Calculated properties

Formula & Space group & System & Theory & Remark & Result & experiment \\
\hline
SrPb$_2$S$_3$ & P-3m1, trigonal & - & r²SCAN & - & lowest optical phonon at the zone centre (negative if imaginary) 41.02 cm⁻¹; mean lattice thermal conductivity at 300 K 1.232 W/(m K); lattice thermal conductivity across the c axis at 300 K 1.243 W/(m K); lattice thermal conductivity along the c axis at 300 K 1.211 W/(m K); mean lattice thermal conductivity at 300 K with a single isotope of each element 1.234 W/(m K) & - \\
HP1-SiS2 & P21/c & +0.8% uniaxial strain along [010] & HSE06+D3 & without LO-TO splitting & top optical phonon 616 cm-1 & unstrained SiS2 (bulk chain structure of edge-sharing tetrahedra, Ibam): highest zone-centre phonon = 630 cm⁻¹ (Raman) \\
Ru6Ge2Si & P-6 & - & SOGGA & - & volume 13.7 Å³/atom & - \\
Ba$_2$STe & R3m, rhombohedral & - & AM05 & - & energy relative to the R-3m structure 50.40 meV/atom & - \\
BaCaBeSb$_2$ & Cmc2$_1$, orthorhombic & +1.6% biaxial strain in the (100) plane, other dimensions held & PET-OMat-S (machine-learned potential) & - & lowest optical phonon at the zone centre (negative if imaginary) 50.87 cm⁻¹ & - \\
MgIn2 & P-62m & - & rev-vdW-DF2 & doubtful: it includes the strain energy of another functional's geometry & energy of formation 0.00 eV/atom & - \\
BaCrNiAs2 & I-4m2 & at 4 GPa & LAK & doubtful & net moment 0.40 μB/atom & - \\
Li$_2$HgGeS$_2$Te$_2$ & Fmm2, orthorhombic & - & GGA-PBEsol & - & bulk modulus 32 GPa & - \\
4H-ZnS & P63mc & -1.2% uniaxial strain along [11-20] & GGA-PBEsol & - & volume 19.1 Å³/atom & unstrained ZnS (4-layer polytype, P63mc): volume = 19.81 Å³/atom (diffraction) \\
Cr3Si-type Nb$_3$Si & - & +1% uniaxial strain along [110] & optB86b-vdW & - & volume 16.5 Å³/atom & unstrained Nb3Si (Pm-3m): volume = 18.79 Å³/atom (diffraction) \\
hcp Co & - & -1% uniaxial strain along [1-100] & GGA-PBEsol & without LO-TO splitting & top optical phonon 266 cm-1 & - \\
RuNi$_2$Cu & P-6m2, hexagonal & -0.75% uniaxial strain along [1-100] & LDA & - & density of states within about 0.2 eV of the Fermi level 1.095 states/eV per atom; mean Fermi velocity 3.162 10⁵ m/s & - \\
V$_2$S$_3$ & R-3c, rhombohedral & at 4 GPa & HSE & without LO-TO splitting & top optical phonon 472 cm-1 & - \\
FeCo$_2$Pd & P4mm, tetragonal & - & r²SCAN & doubtful: it relaxed to a cell whose proportions differ from the given one's by over 8%; without LO-TO splitting & top optical phonon 250 cm-1 & - \\
InGa$_2$AlP$_4$ & P-42m, tetragonal & - & r²SCAN & - & density 3.890 g/cm³; mean distance to the nearest neighbour 2.397 Å; lattice constant a 5.564 Å; lattice constant c 5.585 Å; mean distance from the P site to its 4 nearest neighbours 2.414 Å & - \\
Mg$_3$V$_2$O$_8$ & Cmce, orthorhombic & -0.5% biaxial strain in the (001) plane & GGA-PBEsol & - & calculated smallest direct gap 3.383 eV & unstrained Mg3V2O8 (Cmce): optical gap = 3.85 eV (fundamental absorption boundary, optical absorption) \\